TaIrCoAl (P4mm, #99) | r2SCAN meta-GGA | unit-cell parameter a 2.851 angstrom | lattice parameter c 6.715 angstrom
Ta2W2SSe7 (Pm), Sc substituting for W (next to 2 S and 4 Se), 1 in 8 | r2SCAN+rVV10 | unit-cell parameter a 5.863 angstrom | b lattice parameter 3.393 angstrom | lattice parameter c 12.91 angstrom | mean distance between the dopant and its 6 nearest neighbours 2.639 angstrom | per-atom volume change ΔV/V0 1.540 %
FePtPd3Ni3 (P-4m2, #115) | r2SCAN meta-GGA | unit-cell parameter a 3.720 angstrom | lattice parameter c 7.608 angstrom
Sn2Si3C2Ge3 (C2, #5), Pb replacing Sn, site fraction 1/6 | r2SCAN meta-GGA | unit-cell parameter a 11.39 angstrom | b lattice parameter 5.277 angstrom | lattice parameter c 8.241 angstrom | average distance from the dopant site to its nearest neighbor 2.384 angstrom | per-atom volume change ΔV/V0 0.585 %
BaInAuGe2 (I4mm, #107) | r2SCAN meta-GGA | unit-cell parameter a 4.787 angstrom | lattice parameter c 10.76 angstrom
Hf4AuS8 (I-4m2, #119) | r2SCAN meta-GGA | unit-cell parameter a 7.425 angstrom | lattice parameter c 10.50 angstrom
4Hb-TaS2, Zn replacing Ta (site 2 of 2), site fraction 1/12 | r2SCAN+D3(BJ) | unit-cell parameter a 3.356 angstrom | lattice parameter c 23.79 angstrom | mean distance between the dopant and its 6 nearest neighbours 2.563 angstrom | per-atom volume change ΔV/V0 0.980 %
layered LiRhO2 | r2SCAN meta-GGA | unit-cell parameter a 3.040 angstrom | lattice parameter c 14.09 angstrom [experiment: a = 3.018, c = 14.2 Å (powder)]
FeSn2 (Fmmm, #69), Ca replacing Sn (site 1 of 2), site fraction 1/24 | r2SCAN meta-GGA | unit-cell parameter a 5.329 angstrom | b lattice parameter 9.293 angstrom | lattice parameter c 9.434 angstrom | mean distance between the dopant and its 15 nearest neighbours 3.246 angstrom | per-atom volume change ΔV/V0 1.199 %
In2Te (C2/m, #12) | DFT (PBEsol) | unit-cell parameter a 12.94 angstrom | b lattice parameter 4.348 angstrom | lattice parameter c 6.279 angstrom | crystal density 6.717 g/cc | mean distance to the closest neighbouring atom 3.044 angstrom | lattice angle β of the conventional cell 90.86 deg [experiment: In2Te (phase not stated): density 6.47 g/cm³]
Pb4Sn4S7Se (Pm, #6), Ga replacing Sn (site 1 of 4), site fraction 1/8 | DFT (PBEsol) | unit-cell parameter a 8.230 angstrom | b lattice parameter 4.108 angstrom | lattice parameter c 11.68 angstrom | mean distance between the dopant and its 6 nearest neighbours 2.871 angstrom | per-atom volume change ΔV/V0 -1.254 %
Ba2Nb5O9 (P4/mmm, #123), Ca replacing Nb (4-fold site), site fraction 1/10 | r2SCAN meta-GGA | unit-cell parameter a 4.187 angstrom | lattice parameter c 12.35 angstrom | mean distance between the dopant and its 4 nearest neighbours 2.235 angstrom | per-atom volume change ΔV/V0 1.213 %
HgZnTe2 (I-42d, #122) | DFT (PBEsol) | unit-cell parameter a 6.297 angstrom | lattice parameter c 12.51 angstrom | crystal density 6.976 g/cc | mean distance to the closest neighbouring atom 2.678 angstrom | mean bond length at the Hg site for 4-fold coordination 2.815 angstrom
Mg4YCu (Cmmm), Pb substituting for Mg (site 2 of 6), 1 in 32 | r2SCAN meta-GGA | unit-cell parameter a 13.49 angstrom | b lattice parameter 20.27 angstrom | lattice parameter c 3.863 angstrom | mean distance between the dopant and its 12 nearest neighbours 3.252 angstrom | per-atom volume change ΔV/V0 -0.055 %
Ni3B (Cmcm, #63) | r2SCAN meta-GGA | unit-cell parameter a 2.728 angstrom | b lattice parameter 8.083 angstrom | lattice parameter c 6.634 angstrom
Fe5Co3PtNi (P4mm) | r2SCAN meta-GGA | unit-cell parameter a 2.783 angstrom | lattice parameter c 15.43 angstrom | crystal density 9.861 g/cc | mean distance to the closest neighbouring atom 2.476 angstrom | minimum nearest-neighbour distance 2.438 angstrom